| formula | symmetry | case | lab value | functional | remark | result |
|---|---|---|---|---|---|---|
| Mg5Co9As7 | P-6 | on the lattice of Mg5Co9P7 | - | r2SCAN meta-GGA | - | DOS within ~0.4 eV of E_F 0.601 states/eV per atom |
| Mo6SnS8 | R-3 | -1.6% uniaxial strain along [0001] | - | DFT (PBEsol) | doubtful | DOS within ~0.4 eV of E_F 0.481 states/eV per atom |
| rhombohedral Bi | R-3m | - | - | PBE+D3 | doubtful: the k-mesh, or the interpolation on it, may be too coarse | DOS within ~0.4 eV of E_F 0.203 states/eV per atom |
| Zr5Ge3 | P63/mcm | uniaxial strain ∥ [0001]: +3%, transverse dimensions constant | - | WC | - | DOS within ~0.4 eV of E_F 0.570 states/eV per atom |
| TiTaSi4 | C2/m | +1% biaxial strain in the (001) plane | - | DFT (PBE) | - | DOS within ~0.4 eV of E_F 0.415 states/eV per atom |
| Fe2OF3 | Cmcm | under biaxial strain of +1% in the (001) plane | - | PBE+U | not the ground state; doubtful | DOS within ~0.4 eV of E_F 0.261 states/eV per atom; DOS spin polarization near E_F -100 % |
| spinel iron chromium sulfide | - | external pressure of 2.5 GPa | FeCr2S4 (Fd-3m): ordered moment = 3.69 μB (for Fe, at 4 K, by neutron diffraction, on a powder) | LAK | - | DOS within ~0.4 eV of E_F 0.390 states/eV per atom; DOS spin polarization near E_F 99.95 %; max. atomic spin moment m_s 3.481 μ_B |
| CaPtGa | Pnma | -2% uniaxial deformation along [100] | - | r2SCAN meta-GGA | - | DOS within ~0.4 eV of E_F 0.496 states/eV per atom; strain energy 2.010 meV atom⁻¹; stress along the uniaxial loading direction (positive for tension) -1.678 GPa |
| Ag10Cu2Sn3Sb | Pm | uniaxial strain ∥ [010]: +1.6%, transverse dimensions constant | - | r2SCAN meta-GGA | - | DOS within ~0.4 eV of E_F 0.252 states/eV per atom; strain energy 1.846 meV atom⁻¹; stress along the uniaxial loading direction (positive for tension) 1.964 GPa |
| Sn4S6SeTe | P3m1 | - | - | PBE+D3(BJ) | - | DOS within ~0.4 eV of E_F 0.371 states/eV per atom |
| WMoTe4 | P21/m | +2.4% biaxial strain in the (001) plane | - | DFT-LDA | - | DOS within ~0.4 eV of E_F 0.390 states/eV per atom |
| La5Sn3 | P63/mcm | - | - | r2SCAN meta-GGA | - | DOS within ~0.4 eV of E_F 0.899 states/eV per atom |
| Ti3O | P312 | - | - | DFT (PBEsol) | - | DOS within ~0.4 eV of E_F 0.631 states/eV per atom |
| K3BiNb2O9 | P4mm | under biaxial strain of +1.2% in the (001) plane | - | rSCAN | - | DOS within ~0.4 eV of E_F 0.148 states/eV per atom |
| Co2Pd3Si10 | I4/mmm | under biaxial strain of -0.8% in the (001) plane | - | AM05 | - | DOS within ~0.4 eV of E_F 0.270 states/eV per atom |
| MoReSn2S8 | P3m1 | - | - | rev-vdW-DF2 | - | DOS within ~0.4 eV of E_F 0.233 states/eV per atom |
| WNbCrN3 | R32 | - | - | SCAN | - | DOS within ~0.4 eV of E_F 0.337 states/eV per atom; DOS spin polarization near E_F 72.72 %; max. atomic spin moment m_s 2.245 μ_B |
| SnSi5Ge5C | Pm | +1% uniaxial strain along [100] | - | DFT (PBEsol) | - | DOS within ~0.4 eV of E_F 0.123 states/eV per atom; strain energy 0.703 meV atom⁻¹; stress along the uniaxial loading direction (positive for tension) 1.056 GPa |
| Mo3ReS8 | Pmm2 | +1% uniaxial deformation along [001] | - | PBE+D3(BJ) | - | DOS within ~0.4 eV of E_F 0.240 states/eV per atom; strain energy 0.944 meV atom⁻¹; stress along the uniaxial loading direction (positive for tension) 1.808 GPa |
| orthorhombic platinum silicide | Pnma | - | - | WC | - | DOS within ~0.4 eV of E_F 0.247 states/eV per atom |
| Co2Pt3Si10 | I4/mmm | +2.4% (001) biaxial strain, out-of-plane dimension fixed | - | r2SCAN meta-GGA | - | DOS within ~0.4 eV of E_F 0.175 states/eV per atom; strain energy 17.81 meV atom⁻¹; average in-plane stress (tensile positive) 7.770 GPa |
| IrPt7Si8 | Pm | under biaxial strain of +3% in the (100) plane | - | r²SCAN+rVV10 | - | DOS within ~0.4 eV of E_F 0.255 states/eV per atom |
| ScBN2 | Cm | - | - | DFT (PBE) | - | DOS within ~0.4 eV of E_F 0.107 states/eV per atom |
| silver aluminum telluride | Pm | +3% uniaxial deformation along [100] | - | DFT (PBEsol) | doubtful: the average over energy may be far from the value at the Fermi level itself, and can even change the other way | DOS within ~0.4 eV of E_F 0.472 states/eV per atom |
| A-site-ordered perovskite calcium copper ruthenate | - | - | - | DFT (PBEsol) | - | DOS within ~0.4 eV of E_F 0.803 states/eV per atom; max. atomic spin moment m_s 0.001 μ_B |
| Ti3TaSi8 | Cm | - | - | DFT (PBEsol) | - | DOS within ~0.4 eV of E_F 0.336 states/eV per atom |
| Ta5Ge3 | I4/mcm | - | - | DFT (PBEsol) | - | DOS within ~0.4 eV of E_F 0.489 states/eV per atom |
| TiSn | P-6m2 | - | - | DFT (PBE) | - | DOS within ~0.4 eV of E_F 1.322 states/eV per atom |
| BaLaAg10 | Pmmm | - | - | DFT (PBEsol) | - | DOS within ~0.4 eV of E_F 0.467 states/eV per atom |
| Nb3N2O3 | Cmc21 | - | - | AM05 | - | DOS within ~0.4 eV of E_F 0.271 states/eV per atom |
| NbZr2Ta5Si4 | Cmm2 | - | - | DFT (PBEsol) | - | DOS within ~0.4 eV of E_F 0.597 states/eV per atom |
| WReS4 | P21/m | external pressure of 1 GPa | - | LAK | - | DOS within ~0.4 eV of E_F 0.286 states/eV per atom |